DFT results

* PbCd3Se2S2 in Cm: r2SCAN volume 28.0 Å³ per atom
* Na2SrCoO4 in I-4, (100) surface plane, 14.2 Å thick: HISS largest spin moment on one atom 2.337 μB
* MgPdAuZn5 in C2/m: HSE06 volume 15.9 Å³ per atom
* Mg2Au3AgHg3 in Cm: MACE-MPA-0 (machine-learned potential) volume 19.6 Å³ per atom
* HBiSe2O6 in Cc, sheet, 1 layer: rVV10 electron effective mass 1.50 electron masses
* AgCrP2S6 in P2/c, nanosheet, 1-layer slab: HSE06 (remark: not the ground state) electron effective mass 1.05 electron masses
* OsSbTe in P2_1/c: HSE06 mean distance from Te to its 4 nearest neighbours 2.666 Å
* HfPd5Cu2 in C2/m: r²SCAN+D3(BJ)+SOC density of states within about 0.4 eV of the Fermi level 0.256 states/eV per atom
* Sc2S3 in P-3m1, nanosheet, number of layers: 3: GW (G0W0@r²SCAN) calculated smallest direct gap 4.045 eV; vs measured: bulk Sc2S3 (Fddd): band gap 2.53 eV (powder, diffuse reflection spectroscopy)
* WMo9 in P4/mmm, (110) surface, 8.9 Å film: r2SCAN work function 4.63 eV
* CrMn2Ga in Fm-3m: HLE17 (remark: doubtful) density of states within about 0.4 eV of the Fermi level 0.891 states/eV per atom, spin polarisation near the Fermi level -47.67 %, largest spin moment on one atom 3.394 μB
* PbGe4O9 in C2, In substituting for Ge (site 3 of 3), 1 in 8: PBEsol calculated widest gap near the Fermi level 3.084 eV, calculated gap between filled and empty levels 0.000 eV
* Ta2WMo8 in C2/m, (001) surface plane, 13.6 Å thick: HSE06 (remark: doubtful: it includes the strain energy of another functional's geometry) surface energy 3.67 J/m²
* HfPtSi in Pnma, silver substitutional on hafnium, 1 out of 8: optB88-vdW calculated gap between filled and empty levels 0.000 eV
* Sr3InAlSi2 in Imm2, (100) surface plane, 8.5 Å thick: HSE12 density of states within about 0.2 eV of the Fermi level 0.219 states/eV per atom
* AuSnAs in C2, (100) surface, 13.3 Å film: PBEsol calculated band gap 0.00 eV
* La2Rh3AlSi4 in P-4m2, neutral silicon vacancy (site 2 of 3), 30-atom supercell: rev-vdW-DF2 (remark: doubtful: the average over energy may be far from the value at the Fermi level itself, and can even change the other way) density of states within about 0.4 eV of the Fermi level 0.577 states/eV per atom
* SiO2 in C2/m, germanium substitutional on oxygen (site 8 of 8), 1 out of 24: HSE06 mean distance from the doped site to its 2 nearest neighbours 2.403 Å, change in volume per atom -4.461 %
* V6RhSi in Pm-3, arsenic substitutional on silicon, 1 out of 4: HSE06 substitution energy 0.19 eV
* ScHf2N3 in P-3m1, Bi substituting for Hf, 1 in 8: r2SCAN density of states within about 0.4 eV of the Fermi level 0.246 states/eV per atom
* HfTi2Ga2 in P4/mbm, (100) surface plane, 7.2 Å thick: WC calculated band gap 0.00 eV
* BaPdZn2 in Cmcm, (001) surface plane, 15.1 Å thick: r²SCAN+SOC (remark: doubtful: it includes the strain energy of another functional's geometry) surface energy 0.75 J/m²
* Cr2Cu2SbS6 in C2/m: PBEsol magnetic moment 0.45 μB per atom
* VNi3Se4 in P-43m: r²SCAN+rVV10 density of states within about 0.4 eV of the Fermi level 0.856 states/eV per atom
* MgSc2B6 in P6/mmm: PBEsol density of states within about 0.4 eV of the Fermi level 0.241 states/eV per atom, shear modulus (Hill average) 179.6 GPa, Young's modulus (Hill average) 406.4 GPa, elastic constant C11 487.4 GPa, elastic constant C12 60.76 GPa, elastic constant C13 51.35 GPa
* Cu2InFeSe4 in I-42m: r2SCAN magnetic moment 0.57 μB per atom
* LuBiO4 in P2_1/c, (100) surface plane, 7.6 Å thick: r2SCAN mean distance to the nearest neighbour 2.094 Å, distance between the film's outermost nuclei 6.014 Å, shortest distance between two atoms 2.053 Å
* Ba2LaNbO6 in C2/m, iridium substitutional on niobium, 1 out of 4: rev-vdW-DF2 (remark: doubtful: differences from other cells or methods may come from unequal k-meshes, smearings or other settings) largest spin moment on one atom 1.120 μB
* Na2TiF6 in P-31m, neutral sodium vacancy, 27-atom supercell: PBEsol+SOC net spin moment of the cell 0.999 μB, largest spin moment on one atom 0.150 μB, largest orbital moment on one atom, in size 0.002 μB
* La2CuSi2 in C2/m: HSE06 density of states within about 0.4 eV of the Fermi level 0.479 states/eV per atom
* ScOI in C2/m: PET-OMat-S+D3(BJ) (machine-learned potential) volume 22.0 Å³ per atom
* TaMoS3Se in P3m1, neutral molybdenum on the sulfur site (site 3 of 6), 36-atom supercell: HSE06 density of states within about 0.4 eV of the Fermi level 0.267 states/eV per atom